Simulation summary

HfZr3S8 [P-42m], pressure: 6 GPa; HSE06@PBE; calculated Eg: 2.0 eV
AlB5P6 [Amm2], pressure: 3 GPa; GFN1-xTB (tight binding); calculated Eg: 0.0 eV
tribarium tungstate (Ba3WO6) [R-3], (0001) biaxial strain, ε∥ = +1.6%, ε⊥ = 0; BLYP; calculated Eg: 3.1 eV
SnSb2O6 [R3], under uniaxial strain of +1.5% in the [11-20] direction; r²SCAN+rVV10; calculated Eg: 1.6 eV
GeSb2Se2Te2 [I-4m2], at 1 GPa; DFT-r2SCAN; calculated Eg: 0.0 eV
rutile germanium(IV) oxide; DFT-HSE06; calculated Eg: 3.1 eV [expt.: band gap = 4.68 eV (rutile, 10 K, optical absorption)]
GeSi5 [Pm]; HSE06@PBE; calculated Eg: 1.0 eV
LiOsCa2O6 [Fm-3m]; DFT-r2SCAN; calculated Eg: 0.0 eV
CdHgSSe [P3m1]; DFT-HSE06; calculated Eg: 0.7 eV
NbSe2F [Amm2]; DFT-r2SCAN; calculated Eg: 0.0 eV
Zn2PCl [P3m1]; PBE+D3; calculated Eg: 0.0 eV
smithsonite (zinc(II) carbonate) [R-3c], (10-10)-plane biaxial strain: +1.5%; HSE06@PBE; calculated Eg: 5.5 eV